First-principles data

With r2SCAN, we obtain for FePt2Ni8 [C2/m] a volume of 11.6 Å^3/atom.
Calculations on FeB [I41/amd] with r2SCAN yield a volume of 8.2 Å^3/atom. In experiments on FeB (Pnma), the volume is 8.23 Å³/atom (300 K, diffraction).
With HSE06, we obtain for Mg2Si3O8 [C2/m] a volume of 9.0 Å^3/atom.
With PBEsol+D3, we obtain for RbKCdSn [Amm2] a volume of 37.2 Å^3/atom.
With PBEsol, we obtain for HfSiGe5C7 [Cm] a volume of 12.2 Å^3/atom.
With r2SCAN, we obtain for IrRh2NiAl4 [Amm2] a volume of 13.0 Å^3/atom.
Calculations on Ca2CdSbBr3 [P4/mmm] with PBEsol yield a volume of 30.6 Å^3/atom.
With SevenNet-0 (machine-learned potential), we obtain for CuAg3Nb4O12 [P1] a volume of 12.5 Å^3/atom.
With r2SCAN, we obtain for CrAu8 [I4/mmm] a volume of 17.3 Å^3/atom.
Calculations on RbCrI3 [C2/m] with r2SCAN yield a volume of 39.6 Å^3/atom. As measured, RbCrI3 (C2) has a volume of 37.65 Å³/atom (diffraction).
With r2SCAN, we obtain for SrCa5O6 [C2/m] a volume of 14.3 Å^3/atom.
With optB88-vdW, we obtain for LaTe2S [Cmcm] a volume of 29.6 Å^3/atom.
With SevenNet-0 (machine-learned potential), we obtain for InGa5P4As2 [Cm] a volume of 22.6 Å^3/atom.
With r2SCAN, we obtain for PuCu2Si2 [I4/mmm] (remark: not the ground state) a volume of 15.9 Å^3/atom.
With r2SCAN, we obtain for SrCuMnTe3 [P21/m] a volume of 28.1 Å^3/atom.
Calculations on ZnTe (zinc telluride) [P4/nmm] with rVV10 yield a volume of 28.2 Å^3/atom. In experiments on ZnTe (F-43m), the volume is 28.08 Å³/atom (diffraction).
With r2SCAN, we obtain for Sr2Sb2O2S3 [C2/m] a volume of 22.0 Å^3/atom.
With MACE-MPA-0 (machine-learned potential), we obtain for In4GaP2Sb3 [C2] a volume of 30.7 Å^3/atom.
Calculations on Mg3La4Sc [P4/mmm] with PET-OMat-S (machine-learned potential) yield a volume of 31.5 Å^3/atom.
Calculations on Sr2RuNiSi2 [P-4m2] with PBEsol yield a volume of 22.9 Å^3/atom.
With HSE06, we obtain for InGaAl3P5 [Imm2] a volume of 21.4 Å^3/atom.
Calculations on Pd5InSe [P4/mmm] with PBEsol yield a volume of 16.1 Å^3/atom.
With PET-OMat-S (machine-learned potential), we obtain for Sr3Au2Sn [P4/mmm] a volume of 30.0 Å^3/atom.
Calculations on B2 NiMn [Pm-3m] with r2SCAN yield a volume of 12.5 Å^3/atom. When NiMn (Pm-3m) is measured, the volume is 13.23 Å³/atom (diffraction).
Calculations on Ga3AlPN2As [Pm] with LDA yield a volume of 15.5 Å^3/atom.
With HSE06, we obtain for Hf2WPt [Cmmm] a volume of 18.2 Å^3/atom.
Calculations on MnNi4Si6 [I-42m] with PBEsol yield a volume of 13.1 Å^3/atom.
With r2SCAN+SOC, we obtain for BaZn2Al5 [Immm] a volume of 20.0 Å^3/atom.
Calculations on α-CaAlF5 [C2/c] with SevenNet-0+D3(BJ) (machine-learned potential) yield a volume of 13.3 Å^3/atom. As measured, it has a volume of 13.09 Å³/atom (diffraction).
Calculations on NiSe (nickel(II) selenide) [P-3m1] with BEEF-vdW yield a volume of 20.2 Å^3/atom. In experiments on NiSe (P63/mmc), the volume is 15.51 Å³/atom (diffraction).
With PET-OMat-S (machine-learned potential), we obtain for TaWB [P4/mbm] a volume of 13.1 Å^3/atom.
With PET-OMat-S (machine-learned potential), we obtain for PtCo2RuAl4 [I4/mmm] a volume of 12.9 Å^3/atom.